C21H15BiO6 (R3): theory against experiment

### Volume
| source | value | notes |
|---|---|---|
| experiment | 10.52 Å³/atom | 295 K, diffraction |
| r2SCAN+rVV10 | 9.8 Å³/atom | calculated |